Computed values

crystal & symmetry & system & functional & remark & calculated band gap [eV] & lab value \\
\hline
Hf1 S2 Se4 Sn2 & #156 & - & LAK & - & 1.13 & - \\
C₁₄H₈S₂ & #14 & - & r²SCAN+D3(BJ) & - & 2.79 & optical gap 3.25 eV (powder, absorption edge in diffuse reflectance) \\
C1 In2 N2 O2 & #194 & - & BEEF-vdW & - & 1.69 & - \\
C₂₈H₁₄Cl₂N₄ & #2 & +1.5% biaxial strain in the (001) plane & HSE06+D3(BJ) & doubtful: the k-mesh, or the interpolation on it, may be too coarse & 0.20 & - \\
V₅Al₂C₃ (vanadium aluminum carbide) & #166 & +3% shear strain between [1-100] and [11-20] & HSE06 & - & 0.00 & - \\
V₂MoNi intermetallic & #123 & at 6 GPa & HSE12s & - & 0.00 & - \\
Al1 B3 N4 & #38 & - & MS1 & - & 5.36 & - \\
C7H6ClN3O4S2 & P1 & +1.5% biaxial strain in the (001) plane & DD-r²SCANH & - & 6.23 & - \\
VNiSi (vanadium nickel silicide) & #62 & -3% biaxial strain in the (010) plane, other dimensions held & BLYP & - & 0.00 & - \\
SnTeS4 & P2/m & +1.5% shear strain between [100] and [010] & rev-vdW-DF2 & - & 0.56 & - \\
MnNi6Zn & P-6m2 & -1.2% uniaxial strain along [1-100] & r2SCAN & - & 0.00 & - \\
rhombohedral V₂O₃ & - & +1% biaxial strain in the (11-20) plane, other dimensions held & MS-B86bl & - & 0.00 & unstrained V2O3 (phase not stated): band gap 0.66 eV (low-temperature insulating phase) \\